Simulation summary

DFT-PBE gives monoclinic niobium(V) oxide (P2/m, #10) ([010] axis strained uniaxially by -1%) a volume of 14.1 Å³ per atom. In the lab, unstrained Nb2O5 (C2/c) shows a volume of 11.91 Å³/atom (diffraction).

SevenNet-l3i5 (machine-learned potential) predicts that rhombohedral copper gallium sulfide (R-3m, #166) (under biaxial strain of +1.5% in the (0001) plane) has a volume of 16.2 Å³ per atom. Measurements on unstrained CuGaS2 (I-42d) find a volume of 18.75 Å³/atom (diffraction).

AM05 predicts that orthorhombic ScAgSTe (Pmm2, #25) has a volume of 22.6 Å³ per atom.

PBE+U gives monoclinic Sr4Cr6SO16 (C2, #5) a volume of 17.5 Å³ per atom.

DFT (r2SCAN) predicts that monoclinic IrNi3Si4 (Pm, #6) (under biaxial strain of -0.75% in the (010) plane) has a volume of 12.5 Å³ per atom.

DFT (LDA) predicts that cubic nickel(II) chloride (Fm-3m, #225) has a volume of 16.9 Å³ per atom. Experimentally, NiCl2 (R-3m) has a volume of 20.31 Å³/atom (diffraction).

DFT (LDA) gives GeScSbTe4 (R3m) (+1.6% biaxial strain in the (0001) plane) a volume of 29.1 Å³ per atom.

DFT (r2SCAN) gives rhombohedral SrPbF4 (R-3m, #166) a volume of 16.5 Å³ per atom.

SevenNet-l3i5 (machine-learned potential) predicts that trigonal MgCo6Si4Ge2 (P3m1, #156) (under biaxial strain of +2% in the (0001) plane) has a volume of 12.8 Å³ per atom.

MACE-MPA-0 (machine-learned potential) gives hexagonal Ti5Ge3 (P63/mcm, #193) (under biaxial strain of -1% in the (11-20) plane) a volume of 16.0 Å³ per atom. In experiments on unstrained Ti5Ge3 (P63/mcm), the volume is 16.06 Å³/atom (diffraction).

DFT-PBE predicts that MoIr (R-3m) (+3% biaxial strain in the (0001) plane) has a volume of 15.7 Å³ per atom. Experiment gives unstrained MoIr (Pmma) a volume of 14.64 Å³/atom (diffraction).

DFT-PBE gives tetragonal Ti2Cd (I4/mmm, #139) a volume of 18.4 Å³ per atom. In the lab, it shows a volume of 18.36 Å³/atom (diffraction).

DFT-PBEsol predicts that tetragonal TiVO4 (P-421m, #113) (under biaxial strain of +1.5% in the (001) plane) has a volume of 10.2 Å³ per atom.

DFT-PBE predicts that tetragonal chromium(II) fluoride (P42/mnm, #136) (remark: not the ground state) has a volume of 12.9 Å³ per atom. In the lab, CrF2 (P21/c) shows a volume of 12.96 Å³/atom (diffraction).

DFT-PBE predicts that monoclinic ordered Hf0.25Ti0.75O2 (C2/m, #12) has a volume of 11.2 Å³ per atom.

DFT (r2SCAN) predicts that tetragonal NbWO4 (I-4m2, #119) (under biaxial strain of +0.8% in the (001) plane) has a volume of 11.4 Å³ per atom.